## Co4Ga3Sn in R-3m
DFT (PBEsol) results
total magnetic moment per atom: 0.2 Bohr magnetons per atom

## TaHf7N4 in P3m1
MACE-MPA-0 (machine-learned potential) results
cell volume per atom: 15 Å³/atom

## LaZn2GaAl in Imm2
mBEEF results
calculated band gap E_g: 0.0 eV

## Hf2NbMo3 in R-3m
r2SCAN meta-GGA results
cell length a: 5.351 Å
cell length c: 13.33 Å
crystal density: 11.12 g/cc
average nearest-neighbour interatomic distance: 2.836 Å
shortest bond length from Nb to its first coordination sphere: 2.706 Å
longest Nb–neighbour distance in the first coordination sphere: 2.706 Å

## AgBi3S5 in C2/m
r2SCAN meta-GGA results
cell length a: 13.49 Å
lattice constant b: 4.037 Å
cell length c: 16.60 Å
crystal density: 6.602 g/cc
average nearest-neighbour interatomic distance: 2.635 Å
β angle of the conventional unit cell: 95.23 degrees
experimental value: a = 13.305, b = 4.042, c = 16.417 Å (X-ray diffraction, on the paper's own axes), density 6.72 g/cm³ (calculated from measured unit cell, X-ray density)

## CrRhPtPd in P4mm, -1.5% biaxial strain parallel to (100)
MACE-MPA-0 (machine-learned potential) results
cell volume per atom: 14 Å³/atom

## TiNb3Se8 in P-3m1
rev-vdW-DF2 results
ΔE_f: -0.9 eV per atom

## Ta2Co2GeSi in Pmc21
DFT (PBEsol) results
ΔE_f: -0.6 eV per atom

## K2Pd in P6/mmm
AM05 results
c44: 1.18 GPa

## Lu2C in P-3m1, on the lattice of Sc2C
r2SCAN meta-GGA results
D(E) averaged from about 0.2 eV below to about 0.2 eV above E_F: 0.604 states/eV per atom
mean Fermi velocity ⟨v_F⟩: 2.362 10⁵ m/s
c11: 217.2 GPa
c12: 89.47 GPa
c13: 37.36 GPa
c33: 227.6 GPa

## Ta2Au in I4/mmm
OFR2 results
calculated band gap E_g: 0.0 eV

## BaAl2GeO6 in R-3
SCAN results
m_e*: 0.55 m_e

## SnFe3 in Pm-3m
WC results
calculated band gap E_g: 0.0 eV

## ZrRuCoGa in F-43m
r2SCAN meta-GGA results
D(E) averaged from about 0.4 eV below to about 0.4 eV above E_F: 0.217 states/eV per atom

## ε-Bi2O3 in Pccn, +2% uniaxial strain along [100]
TM results
strong-absorption onset (α = 10 μm⁻¹): 3.167 eV
589 nm reflectivity: 19.98 %
refractive index n (λ = 589 nm): 2.617
Im(ñ) at 589 nm: 0.000
refractive index n (λ = 193 nm): 2.027
Im(ñ) at 193 nm: 1.733
experimental value: unstrained Bi2O3 (P21/c): refractive index 2.45 (at 589 nm)

## Ti9Al3C2N in P-3m1, -3.6% (10-10) biaxial strain, out-of-plane dimension fixed
DFT-LDA results
D(E) averaged from about 0.4 eV below to about 0.4 eV above E_F: 0.699 states/eV per atom

## Fe2Pt in P-3m1
r2SCAN meta-GGA results
D(E) averaged from about 0.2 eV below to about 0.2 eV above E_F: 0.931 states/eV per atom
electron spin polarization in an energy window around E_F: -69.95 %
maximum local spin moment: 3.219 μ_B

## stannite Cu2HgGeS4, +2% axial strain along [100] at fixed cross-section
r2SCAN meta-GGA results
calculated band gap E_g: 0.2 eV
experimental value: unstrained Cu2HgGeS4 (high-temperature orthorhombic, Pmn21): band gap 1.6 eV

## CaH2 in P42/mnm
DFT (PBEsol) results
cell volume per atom: 15 Å³/atom
experimental value: CaH2 (Pnma): volume 11.98 Å³/atom (diffraction)

## Mg4CdZnS6 in P2/m, pressurized to 4 GPa
TASK results
m_e*: 0.37 m_e

## Li2RhGa in F-43m, +2.4% biaxial strain parallel to (001)
N12 results
lowest optical phonon frequency at Γ (imaginary shown as negative): 187.8 cm⁻¹

## C10H10O4Te2 in P-1
r²SCAN+D3(BJ) results
cell volume per atom: 11 Å³/atom

## CO2 in Fm-3m
SCAN results
D(E) averaged from about 0.2 eV below to about 0.2 eV above E_F: 0.648 states/eV per atom
mean Fermi velocity ⟨v_F⟩: 4.103 10⁵ m/s

## Ta2Sn2S7Se in P3m1, [11-20]–[1-100] shear strain: +3%
HSE06 hybrid DFT results
D(E) averaged from about 0.4 eV below to about 0.4 eV above E_F: 0.254 states/eV per atom